{"formula": "LiCuO2", "sg": "C2/m", "xc": "DFT-r2SCAN", "shear modulus [GPa]": 49, "modulus of elasticity in tension [GPa]": 124}
{"formula": "ordered CoGe₀.₇₅Si₀.₂₅", "sg": "R3", "xc": "DFT-r2SCAN", "formation energy from the elements [eV atom⁻¹]": -0.11}
{"formula": "antiperovskite Ca₃SbN", "measured": "volume 22.87 Å³/atom (diffraction)", "xc": "r2SCAN+rVV10", "cell volume per atom [Å³/atom]": 22.5}
{"formula": "Nb₂S", "sg": "C2/m", "xc": "r2SCAN+D4", "cell volume per atom [Å³/atom]": 17.5}
{"formula": "MnIr₂Pd", "sg": "P4/nmm", "xc": "DFT-r2SCAN", "cell volume per atom [Å³/atom]": 14.3}
{"formula": "Ba₂TaSbO₆", "sg": "R3", "case": "(0001) face", "xc": "DFT-r2SCAN", "surface energy [J/m2]": 0.32}
{"formula": "Li2MoO4", "sg": "Fd-3m", "case": "ion: H, by: interstitial, directions: 3", "xc": "r2SCAN+U (on a learned potential's structures, which DFT didn't relax again where its forces were small, with any size correction from that potential's own relaxations)", "Em (H_i, 3D) [eV]": 0.13}
{"formula": "Sc₅Te₄Se₄", "sg": "P1", "xc": "r2SCAN+rVV10", "shear modulus [GPa]": 20, "modulus of elasticity in tension [GPa]": 52}
{"formula": "HfGe2O6", "sg": "P42/mnm", "xc": "DFT-r2SCAN", "cell volume per atom [Å³/atom]": 10.4}
{"formula": "Tl₄Sn₃O₁₂", "sg": "P1̄", "xc": "DFT-HSE06", "calculated electronic band gap [eV]": 1.20}
{"formula": "Zn₃BePoTe₃", "sg": "R3m", "xc": "r2SCAN+rVV10", "total magnetic moment per atom [μB per atom]": 0.00}
{"formula": "Nd₃Y₂Ge₃", "sg": "P6₃/mcm", "xc": "DFT-r2SCAN", "shear modulus [GPa]": 43, "modulus of elasticity in tension [GPa]": 106}
{"formula": "CaFe₂B₄", "sg": "Immm", "xc": "DFT-r2SCAN", "crystallographic density Dx [g/cc]": 4.51, "decomposition energy (negative if stable) [meV per atom]": 219, "cohesive energy Ec [eV atom⁻¹]": 5.29, "DOS at the Fermi level [per eV per atom]": 0.28}
{"formula": "Ag3Ti2S6", "sg": "R-3", "xc": "r2SCAN+rVV10", "crystallographic density Dx [g/cc]": 4.52, "decomposition energy (negative if stable) [meV per atom]": 170, "cohesive energy Ec [eV atom⁻¹]": 4.14, "DOS at the Fermi level [per eV per atom]": 0.60}
{"formula": "Tl₁₂Ru₁₂O₄₁", "sg": "Imm2", "xc": "DFT-r2SCAN", "remark": "the magnetic order is undecided", "total magnetic moment per atom [μB per atom]": 0.06}
{"formula": "ScZr₃C₂", "sg": "R3̄m", "xc": "DFT-r2SCAN", "total magnetic moment per atom [μB per atom]": 0.00}
{"formula": "Ta₆Ir₂Pt₅Sn₇", "sg": "P1", "xc": "DFT-r2SCAN", "formation energy from the elements [eV atom⁻¹]": -0.57}
{"formula": "FeNi₂", "sg": "P2/m", "measured": "FeNi2 (alloy, Fm-3m): saturation moment per atom 1.444 μB (2 K, SQUID)", "xc": "DFT-r2SCAN", "largest atom-resolved magnetic moment [Bohr magnetons]": 3.01, "Js [T]": 1.51, "unsigned degree of spin polarisation at EF [%]": 58, "energy gain of the FM state over the most stable alternative spin configuration [meV per magnetic atom]": 13}
{"formula": "Ge₂SeS₂", "sg": "P2₁/c", "xc": "DFT-r2SCAN", "bulk modulus K [GPa]": 12}
{"formula": "NaLi₂Sc₄W₃Mo₂Co₂", "sg": "P4/mmm", "xc": "DFT-r2SCAN", "crystallographic density Dx [g/cc]": 6.77, "decomposition energy (negative if stable) [meV per atom]": 48, "cohesive energy Ec [eV atom⁻¹]": 4.68, "DOS at the Fermi level [per eV per atom]": 0.51}
{"formula": "Bi2O3", "sg": "R3", "xc": "DFT-r2SCAN", "total magnetic moment per atom [μB per atom]": 0.00}
{"formula": "Sc₃SbS₆", "sg": "P3̄", "xc": "DFT-r2SCAN", "electronic contribution to the dielectric constant from r2SCAN": 7.93}
{"formula": "ScZrFe2RuAl", "sg": "Cmc21", "xc": "DFT-r2SCAN", "average formation energy E_f for a vacancy set [eV]": 2.73}
{"formula": "Os3Ir", "sg": "P63/mmc", "case": "dilute Cu solute", "xc": "DFT-r2SCAN", "copper heat of solution [eV]": 0.88, "enthalpy of solution of Cu at saturation [eV]": 0.88, "ΔV per Cu atom [Å³]": -1.4, "heat of solution at saturation minus that from the element [eV]": 0.00}
{"formula": "CsGa₂RuO₆", "sg": "Cmcm", "xc": "DFT-HSE06", "calculated electronic band gap [eV]": 2.47}
{"formula": "GaSCl", "sg": "P3c1", "xc": "DFT-HSE06", "calculated electronic band gap [eV]": 3.95}
{"formula": "indium monoselenide (InSe)", "sg": "Pnnm", "xc": "DFT-HSE06", "total magnetic moment per atom [μB per atom]": 0.00}
{"formula": "SnGeO₃", "sg": "R3̄", "xc": "r2SCAN+rVV10", "cell volume per atom [Å³/atom]": 14.6}
{"formula": "Ni₄TaW₃O₁₆", "sg": "P2", "xc": "DFT-r2SCAN", "crystallographic density Dx [g/cc]": 8.05, "decomposition energy (negative if stable) [meV per atom]": 31, "cohesive energy Ec [eV atom⁻¹]": 6.02, "DOS at the Fermi level [per eV per atom]": 0.23}
{"formula": "Mg₂Ni₄Ir₉Cu₅", "sg": "R3m", "case": "(0001) face", "xc": "DFT-r2SCAN", "surface energy [J/m2]": 1.72}
{"formula": "Ag₅PbF₈", "sg": "I4̄", "case": "(211) face", "xc": "RPBE", "remark": "relaxed again into space group I-4m2, with a volume 28% larger than its try's", "ΔE_H (RPBE) [eV]": -1.38, "ΔE_ads(OOH) at the RPBE level [eV]": 4.10, "RPBE adsorption energy of H relative to that of OOH [eV]": -5.48}
{"formula": "YbSiN2", "sg": "I-42d", "xc": "DFT-r2SCAN", "total magnetic moment per atom [μB per atom]": 0.00}